When Ho2Al3Si2 (C2/m) is measured, the band gap is 0 eV (metallic, no gap). Within r2SCAN meta-GGA, monoclinic Ho2Al3Si2 (space group No. 12) (remark: 4f levels left out) is found to have a theoretical band gap of 0.00 eV.
monoclinic GaRuO4 (space group No. 14) was studied in HSE06 hybrid DFT, where its theoretical least direct gap equals 1.79 eV.
tetragonal Nd2Ni2In (space group No. 127) was studied in r2SCAN meta-GGA, where its field gradient Vzz (Ni) equals 5.92 ×10²¹ V/m², its field gradient's asymmetry (Ni) equals 0.07, its quadrupole coupling size (Ni) equals 23.2 MHz, its highest NQR line (Ni) equals 11.6 MHz, its field gradient Vzz (In) equals 6.77 ×10²¹ V/m² and its field gradient's asymmetry (In) equals 0.07.
Within r2SCAN meta-GGA, cubic MgNiRhSn (space group No. 216) (remark: metallic, and in good metals electrons carry most of the heat) is found to have a bulk over shear modulus of 5.20, a longitudinal sound speed of 4.66 km/s, a transverse sound speed of 1.82 km/s, a mean sound speed of 2.07 km/s, a Debye temperature of 249 K and a minimum lattice thermal conductivity of 0.76 W/(m K).